First-principles data

Within rev-vdW-DF2, TiPtS₂Se₂ (P2/m) (remark: doubtful: it includes the strain energy of another functional's geometry) is found to have a ΔEf of -0.78 eV atom⁻¹.
GeSi₆C₇ (R3m) (on the lattice of SnSi6C7) was studied in GFN1-xTB (tight binding), where its computed electronic band gap equals 2.24 eV.
Ti₂Si₃C₅ (R3m) was studied in DFT (r2SCAN) (remark: doubtful), where its harmonic mean of the directional hole effective masses equals 1.628 m_0.
zinc blende GaAs (F4̄3m) was studied in WC, where its computed electronic band gap equals 0.36 eV. In the lab, GaAs (F-43m) shows a band gap of 1.43 eV (bulk).
Within PBE+D3(BJ), CdHgSeTe (P3m1) (-1.5% uniaxial strain along [0001]) (remark: without LO-TO splitting) is found to have a top zone-centre optical mode of 175 cm^-1.
MoReS2Te2 (Imm2) (+2.4% biaxial strain in the (001) plane) was studied in DFT (r2SCAN), where its energy relative to the unstrained structure equals 5.645 meV atom⁻¹ and its half-trace of the in-plane stress tensor (compression negative) equals 1.319 GPa.
GeTiO₃ (Amm2) was studied in DFT-LDA, where its harmonic mean of the directional hole effective masses equals 0.608 m_0.
Within DFT (PBEsol), Ni₂CuAl₃ (Pm) (+1.5% biaxial strain in the (100) plane) is found to have a cell length a of 4.338 Å, a unit-cell edge length b of 2.831 Å, a c-axis length of 6.248 Å, a ρ of 5.684 g/cm³, an average nearest-neighbor distance of 2.456 Å and a smallest first-neighbour distance of copper of 2.504 Å.
CuPt-ordered In₂PAs (-2% biaxial strain in the (0001) plane) was studied in DFT (PBEsol), where its cell length a equals 4.138 Å, its c-axis length equals 20.96 Å, its ρ equals 5.379 g/cm³, its average nearest-neighbor distance equals 2.548 Å, its smallest first-neighbour distance of indium equals 2.537 Å and its longest In bond length in the first coordination shell equals 2.620 Å.
Within RPBE, Y2GeSiO7 (Cm) (remark: doubtful) is found to have a harmonic mean of the directional hole effective masses of 3.211 m_0.
Within PBE+U, K₂Mn₂O₃F₂ (C2/m) is found to have a largest atomic spin magnetic moment of 3.980 Bohr magnetons.
Within DFT-LDA, In₃Cu₃Sb₂ (Pmm2) is found to have a D(E) averaged from about 0.2 eV below to about 0.2 eV above EF of 0.430 states/eV per atom.
LiPb (Fdd2) was studied in DFT (PBEsol), where its ρ equals 7.743 g/cm³, its average nearest-neighbor distance equals 3.000 Å, its cell length a equals 10.66 Å, its unit-cell edge length b equals 11.47 Å and its c-axis length equals 6.011 Å.
Within PW91, TaSiC₂ (P6₃mc) is found to have a D(E) averaged from about 0.2 eV below to about 0.2 eV above EF of 0.343 states/eV per atom.
Within DFT-LDA, InGa₃Se₄ (P3m1) is found to have a ΔEf of -0.53 eV atom⁻¹.
Within DFT (PBEsol), TiTaC₂ (Pmmn) (+4.5% shear strain between [001] and [100]) (remark: without LO-TO splitting) is found to have a top zone-centre optical mode of 724 cm^-1.
Sr₃RuFeO₆ (R3̄c) was studied in DFT (r2SCAN), where its computed band gap on the k-point mesh, which may exceed the true gap (0 if below 0.1 eV) equals 0.00 eV.
Ga₄TeSeS₂ (P3m1) was studied in PBE+D3(BJ), where its harmonic mean of the directional hole effective masses equals 0.246 m_0, its VRH shear modulus G equals 19.91 GPa, its Young's modulus (Voigt–Reuss–Hill average) equals 49.53 GPa, its stiffness matrix element C11 equals 92.84 GPa and its stiffness matrix element C12 equals 24.36 GPa.
FeRu₃Zn₂Si₂ (I4mm) was studied in MACE-MPA-0 (machine-learned potential), where its VRH shear modulus G equals 79.10 GPa, its Young's modulus (Voigt–Reuss–Hill average) equals 206.3 GPa, its stiffness matrix element C11 equals 288.5 GPa, its stiffness matrix element C12 equals 111.8 GPa, its stiffness matrix element C13 equals 134.8 GPa and its stiffness matrix element C33 equals 243.3 GPa.
Within DFT-LDA, InGa3O6 (R3) is found to have a computed minimum vertical band gap of 2.273 eV. Experiment gives In0.5Ga1.5O3 (alloy, monoclinic beta-Ga2O3 type (dominant), C2/m) a band gap of 4.55 eV (film).
A freestanding sheet of WNbSSe₃ was studied in DFT (PBE), where its D(E) averaged from about 0.2 eV below to about 0.2 eV above EF equals 0.622 states/eV per atom.
Within PW91, LaYO₃ (P3m1) is found to have a ΔEf of -3.56 eV atom⁻¹.
wurtzite ZnS (started as wurtzite) was studied in Stillinger-Weber (force field), where its bulk elastic modulus equals 80 GPa. When it is measured, the bulk modulus is 76 GPa (single crystal).
Within WC, A15 Ta₃Au is found to have a D(E) averaged from about 0.2 eV below to about 0.2 eV above EF of 1.389 states/eV per atom.
LaIn3 (Pm-3m) was studied in AM05 (remark: doubtful), where its average Fermi velocity equals 5.904 10⁵ m/s.
Within DFT-LDA, ScInGa₂O₆ (R3) (-0.5% biaxial strain in the (0001) plane) is found to have a (0001) out-of-plane strain of 0.488 %.
Within rigid-ion Morse (force field), BaSrTi₂O₆ (Amm2) (+3% biaxial strain in the (001) plane) (remark: doubtful) is found to have an energy relative to the unstrained structure of 22.81 meV atom⁻¹ and a half-trace of the in-plane stress tensor (compression negative) of 9.332 GPa.
Within MACE-MPA-0 (machine-learned potential), LaCuSbO (P4/nmm) is found to have an atomic volume of 20.5 Å³ per atom.
Within DFT (PBEsol), InGa₂As₂Sb (P3m1) is found to have a lowest q = 0 optical phonon frequency ν_opt (minus sign if imaginary) of 33.26 cm^-1.
TaSi3C4 (P3m1) was studied in GFN1-xTB (tight binding), where its atomic volume equals 11.9 Å³ per atom.
Within DFT (PBEsol), PbAl₂HfO₆ (R32) is found to have a computed minimum vertical band gap of 3.012 eV.
Within HSE06@PBE, SnSiO₄ (P2) (+2% biaxial strain in the (001) plane) is found to have a computed minimum vertical band gap of 4.429 eV.